Simulation summary

Calculations on Nb2LuLaS8 (#82) with TM (remark: doubtful) yield an electron effective mass m* of 1.43 m0. With HISS, we obtain for CsOsF6 (R-3m) an elastic modulus C44 of 3.46 GPa, a highest spin moment of any atom of 1.779 Bohr magnetons, a Hill-averaged Poisson ratio of 0.299, a longitudinal wave velocity of the polycrystalline aggregate of 2.033 km/s, a transverse sound velocity v_t of the polycrystalline aggregate of 1.089 km/s and a θ_D from the mean sound velocity of 134.4 K. Calculations on CdK4As2 (#166) (lattice fixed to that of K4CdP2) with r2SCAN yield an average nearest-neighbour interatomic distance of 2.941 angstrom and an As-site bond distance averaged over the first neighbor shell of 2.462 angstrom. Calculations on InAuZr (#216) (-1.5% (111) biaxial strain) with PET-OMat-S (machine-learned potential) yield a strain energy of 6.193 meV/atom and a half-trace of the in-plane stress tensor (compression negative) of -2.967 GPa. Calculations on chalcopyrite-type CuPN2 (-1.6% (110) biaxial strain) with r2SCAN yield a length of lattice vector a of 4.455 angstrom, a c-axis lattice parameter of 7.569 angstrom, a mass density of 5.419 g/cc, an average nearest-neighbour interatomic distance of 1.743 angstrom, a minimum first-shell distance around P of 1.638 angstrom and a longest center-to-vertex distance in the P coordination polyhedron of 1.642 angstrom. As measured, unstrained CuPN2 (I-42d) has a = 4.503, c = 7.616 Å (powder X-ray diffraction). Calculations on A15 IrCr3 with optB88-vdW yield a D(E) averaged from about 0.2 eV below to about 0.2 eV above E_F of 1.574 states/eV per atom. With HSE06, we obtain for ZnPd2Ni (#225) (remark: without LO-TO splitting) a highest phonon wavenumber at q = 0 (without LO–TO splitting) of 215 cm-1. Calculations on Pt3Co (#221) (+3% biaxial strain parallel to (001), zero out-of-plane strain) with r2SCAN+SOC (remark: doubtful: the run may have ended in a false, metastable or unconverged electronic or spin state) yield a D(E) averaged from about 0.2 eV below to about 0.2 eV above E_F of 1.190 states/eV per atom, a highest spin moment of any atom of 2.313 Bohr magnetons and a maximum absolute local orbital moment of 0.086 Bohr magnetons. When unstrained Pt3Co (L1_2 ordered, Pm-3m) is measured, the ordered moment is 1.64 μB (for Co, bulk, chemically ordered, polarized neutron scattering).